Computed values

magnesium metavanadate (MgV2O6) in Amm2; PBEsol; cell volume per atom: 14.9 A^3/atom; vs experiment: MgV2O6 (C2/m): volume 11.28 Å³/atom (diffraction)
Hf1 O3 Pd1 in R-3; PET-OMat-S (machine-learned potential); cell volume per atom: 12.8 A^3/atom
Cd2SnO4 in Pbam; PBEsol; cell volume per atom: 12.6 A^3/atom; vs experiment: volume 12.51 Å³/atom (diffraction)
Ag5 I2 P1 S4 in Amm2; MACE-MPA-0 (machine-learned potential); cell volume per atom: 25.7 A^3/atom
ditungsten boride (W2B) in I4/mcm; PBE; cell volume per atom: 12.4 A^3/atom; vs experiment: volume 12.26 Å³/atom (diffraction)
Ge2 Ir1 Ni1 Pd2 in P-4m2; PBEsol; cell volume per atom: 14.3 A^3/atom
vanadium dioxide(R); PET-OMat-S (machine-learned potential) (remark: doubtful: it relaxed to a cell whose proportions differ from the given one's by over 8%); cell volume per atom: 10.3 A^3/atom; vs experiment: volume 9.77 Å³/atom (diffraction)
Al5 Ga1 N6 in P31m; r²SCAN; cell volume per atom: 10.6 A^3/atom
Ge3 Ir4 Ni4 Si5 in Pm; PET-OMat-S (machine-learned potential); cell volume per atom: 14.0 A^3/atom
Co1 Fe2 in Fmmm; MEAM (force field); cell volume per atom: 11.5 A^3/atom
B2 In1 N3 in Cm; PBE; cell volume per atom: 11.1 A^3/atom
C3 Ge1 Si4 in P-43m; PBE; cell volume per atom: 12.9 A^3/atom
L12 AgPt3; PBEsol; cell volume per atom: 15.3 A^3/atom; vs experiment: volume 14.83 Å³/atom (diffraction)
MoSn2 in P6222; PBEsol; cell volume per atom: 19.1 A^3/atom
C1 Ge3 Pb2 Si2 in Fmm2; MACE-MPA-0 (machine-learned potential); cell volume per atom: 22.7 A^3/atom
SnBiSbTe4 in R3m; rev-vdW-DF2; cell volume per atom: 33.3 A^3/atom